Computed values

Crystal & Space group & System & Functional & Atomic volume [Å^3/atom] & observed \\
\hline
CaGa2Al2 & P4/nmm & - & BEEF-vdW & 20.8 & CaGa2Al2 (I4/mmm): volume 20.16 Å³/atom (diffraction) \\
Sc$_{4}$Mn$_{5}$RuSn$_{2}$ intermetallic & C2/m & - & PET-OMat-S (machine-learned potential) & 16.9 & - \\
V6Sn2O & Fm-3m & - & PET-OMat-S (machine-learned potential) & 16.8 & - \\
Rh$_{3}$Pd$_{3}$Zn$_{3}$InGa$_{2}$ & Cmm2 & - & r2SCAN meta-GGA & 14.3 & - \\
MnCoNi$_{4}$ intermetallic & Pmm2 & - & PET-OMat-S (machine-learned potential) & 11.1 & - \\
Zr2PbGeS6Se2 & Cm & at 4.5 GPa & r²SCAN+D3(BJ) & 21.0 & - \\
AgCuBi & I4mm & - & HSEsol & 19.3 & - \\
MgZnO$_{2}$ (magnesium zinc oxide) & R3m & - & r2SCAN meta-GGA & 11.8 & - \\